First-principles data

| Compound | Space group | Case | Method | Remark | Result | experiment |
|---|---|---|---|---|---|---|
| Cd4HfSnO8 | No. 10 | - | HSE06@PBE | - | calculated energy band gap 2.21 eV | - |
| Li2SbNbO6 | R-3 | -0.75% uniaxial strain along [0001] | MACE-MPA-0 (machine-learned potential) | without LO-TO splitting | highest Γ-point phonon frequency 806 cm⁻¹ | - |
| HfZrO4 | Pmmn | +0.8% uniaxial strain along [100] | SevenNet-l3i5 (machine-learned potential) | - | V/N 11.5 Å3/atom | - |
| ScN | No. 194 | under biaxial strain of -1.5% in the (0001) plane | PET-OMat-S (machine-learned potential) | - | V/N 13.3 Å3/atom | unstrained ScN (Fm-3m): volume 11.46 Å³/atom (diffraction) |
| Pd3Al | No. 221 | - | vdW-DF | - | V/N 15.7 Å3/atom | - |
| Sn2GeC | No. 115 | (001) plane strained biaxially by +2%, remaining dimensions unchanged | revPBE | - | DOS within ~0.2 eV of E_F 0.120 states/eV per atom | - |
| Ga2AlPAs2 | No. 44 | under biaxial strain of -0.5% in the (001) plane | PBE | - | V/N 22.6 Å3/atom | - |
| Cd3ZnS4 | Cm | +2.4% uniaxial strain along [100], other dimensions held | r2SCAN | - | conduction-band effective mass 0.16 mₑ | - |
| HfMoO5 | No. 31 | uniaxial ε_[010] = +2.4%, ε_⊥ = 0 | PBE | doubtful | energy difference ΔE with respect to the unstrained lattice 6.575 meV per atom | - |
| BaMg4 | No. 139 | - | PBEsol | - | DOS within ~0.2 eV of E_F 0.842 states/eV per atom; c11 21.35 GPa; c12 26.92 GPa; c13 24.04 GPa; c33 38.69 GPa; c44 15.66 GPa | - |
| α-BeI2 | No. 72 | [001] axis strained uniaxially by +0.8% | PBE+D3(BJ) | - | V/N 33.5 Å3/atom | unstrained BeI2 (Ibam): volume 34.29 Å³/atom (diffraction) |
| BN | No. 216 | at 1.5 GPa | revPBE | - | hole eff. mass (directional harmonic avg.) 0.525 mₑ | - |
| VMo3P4 | Pmm2 | +2% uniaxial strain along [001] | PBE | - | distance from phosphorus to the furthest atom in its first coordination sphere 2.493 Å; strain averaged over the two transverse directions -0.475 % | - |
| cubic spinel MgV2O4 | - | - | PBE+U | not the ground state | DOS within ~0.4 eV of E_F 0.413 states/eV per atom; spin polarisation near the Fermi level 100 %; largest local magnetic moment (spin contribution) 1.892 μ_B | ordered moment 0.47 μB (for V, the component along c, at a low temperature, by neutron diffraction, on a single crystal) |
| CdP4 | No. 92 | - | PET-OMat-S (machine-learned potential) | - | E_form -0.07 eV/atom | - |
| SnSi4C5 | I-4m2 | - | PBE | doubtful | orientationally averaged electronic relative permittivity ε_r,∞ 7.583; direction-averaged n(0) 2.754 | - |
| zinc-blende CdS | - | - | PBE+D3(BJ) | - | lattice parameter a 5.861 Å; theoretical density 4.766 g/cm^3; average distance from each atom to its closest neighbor 2.538 Å; d_min(Cd–any atom) 2.538 Å | a = 5.832 Å (X-ray diffraction), density 4.82 g/cm³ (cubic) |
| Co4Hf4Si7 | No. 139 | under biaxial strain of +1% in the (001) plane | SevenNet-0 (machine-learned potential) | - | energy difference ΔE with respect to the unstrained lattice 2.768 meV per atom; mean biaxial stress (tension positive) 3.119 GPa | - |
| 1:2 ordered perovskite Ba3MgNb2O9 | - | at 7.5 GPa | WC | - | hole eff. mass (directional harmonic avg.) 1.169 mₑ | - |
| Nb2WVO8 | No. 12 | under biaxial strain of +1.6% in the (100) plane | revPBE | not the ground state | DOS within ~0.4 eV of E_F 0.557 states/eV per atom; spin polarisation near the Fermi level 12.62 %; largest local magnetic moment (spin contribution) 1.970 μ_B | - |
| wurtzite CdSe | No. 186 | - | TPSS | - | V/N 29.8 Å3/atom | volume 28.05 Å³/atom (diffraction) |
| TiMoAl6 | P4/mmm | -2.4% biaxial strain in the (001) plane | PBEsol | - | V/N 14.6 Å3/atom | - |
| Al2PAs | No. 115 | - | PBE | - | calculated energy band gap 1.27 eV | - |
| NbWSe4 | No. 164 | (0001) plane strained biaxially by -2.4%, remaining dimensions unchanged | GFN1-xTB (tight binding) | - | DOS within ~0.4 eV of E_F 0.610 states/eV per atom; energy difference ΔE with respect to the unstrained lattice 10.07 meV per atom; mean biaxial stress (tension positive) -3.926 GPa | - |
| Sc3PbC | No. 221 | under biaxial strain of -1.5% in the (001) plane | optB88-vdW | - | DOS within ~0.2 eV of E_F 0.517 states/eV per atom | - |
| HfZrNi6 | No. 187 | [11-20] axis strained uniaxially by +1% | PBE | - | DOS within ~0.2 eV of E_F 0.267 states/eV per atom; energy difference ΔE with respect to the unstrained lattice 0.781 meV per atom | - |
| In4V2O7 | No. 164 | - | PBE | - | E_form -1.69 eV/atom | - |
| MgSn5O6 | No. 99 | under biaxial strain of -1.2% in the (001) plane | PBE+D3(BJ) | doubtful: the gap is so narrow that the bands may be inverted | conduction-band effective mass 0.35 mₑ | - |
| Nb3Mo3PtAl | Pmm2 | -1% uniaxial strain along [100] | PBE | - | DOS within ~0.2 eV of E_F 1.142 states/eV per atom | - |
| WMoTe4 | No. 187 | under biaxial strain of -1.6% in the (0001) plane | rev-vdW-DF2 | - | V/N 24.8 Å3/atom | - |
| BaCaZr2O6 | No. 38 | - | r2SCAN | - | lowest optical phonon frequency at Γ (imaginary shown as negative) -92.22 cm⁻¹; orientationally averaged electronic relative permittivity ε_r,∞ 4.269; direction-averaged n(0) 2.066 | - |
| TiAu2 | No. 139 | - | PBEsol | - | c-axis Drude plasma frequency 1.787 eV; (ρλ)_avg over directions 24.56 10⁻¹⁶ Ω m²; basal-plane ρλ 21.82 10⁻¹⁶ Ω m²; ρ × λ parallel to the c axis 32.78 10⁻¹⁶ Ω m² | - |